AgP<sub>2</sub> in #14, (001)-oriented surface, thickness t = 14.2 Å by HSE06@PBE (remark: doubtful: the step to a band edge, which was taken from another method's bands, may not hold here) → computed smallest direct gap 0.677 eV
Al<sub>2</sub>SeS in #160, isolated sheet, layer count 2 by HSE06+D3(BJ) → computed smallest direct gap 3.332 eV
Ga<sub>3</sub>P<sub>2</sub>As in #156 by HSE06@PBE → computed smallest direct gap 2.082 eV
pyrite-type ZnSe<sub>2</sub>, (110)-oriented surface, thickness t = 4.4 Å by PBEsol → computed smallest direct gap 1.172 eV
Ga3PAs2 in P63mc by r2SCAN → computed smallest direct gap 1.168 eV
Li<sub>4</sub>GeSiS<sub>6</sub> in #8 by HSEsol → computed smallest direct gap 3.530 eV
MgCdHg<sub>3</sub>S<sub>5</sub> in #44, (100)-oriented surface, thickness t = 6.2 Å by r2SCAN → computed smallest direct gap 1.159 eV
CaPbTe<sub>2</sub> in #166 by PBE0@PBE → computed smallest direct gap 2.565 eV
CdSe, (10-10) slab, thickness ≈ 11 Å by WC → computed smallest direct gap 1.245 eV
InAlN<sub>2</sub> in #160, (11-20)-oriented surface, thickness t = 5.0 Å by r2SCAN → computed smallest direct gap 0.893 eV [experimental value: Al0.5In0.5N (alloy, wurtzite, P63mc): optical gap = 2.56 eV (film, sputtered on sapphire, degenerate n-type 10^20-10^21 cm-3, Burstein-Moss shifted)]
WMoO<sub>6</sub> in #6 by PBEsol → computed smallest direct gap 2.054 eV
TeSe5 in C2, (100) surface, 15.8 Å film by PBE0@PBE → computed smallest direct gap 1.656 eV
beta-SiC, (110)-oriented surface, 12.3 Å layer with hydrogen surface passivation by HSE06@PBE → computed smallest direct gap 2.768 eV [experimental value: bulk SiC (3C, F-43m): smallest direct gap = 6.0 eV (298 K)]
RbLuSe<sub>2</sub> in #166, (11-20)-oriented surface, thickness t = 6.2 Å by HSE06@PBE → computed smallest direct gap 2.503 eV
YNbO<sub>4</sub> in #13, (001)-oriented surface, thickness t = 7.9 Å by PBE → computed smallest direct gap 3.636 eV [experimental value: bulk YNbO4 (monoclinic fergusonite, C2/c): band gap = 4.55 eV (powder, UV-vis diffuse reflectance)]
ZrO<sub>2</sub> in #62, (010)-oriented surface, thickness t = 8.0 Å by HSE06 → computed smallest direct gap 5.947 eV [experimental value: bulk ZrO2 (monoclinic, P21/c): smallest direct gap = 5.3 eV (electron energy loss spectroscopy)]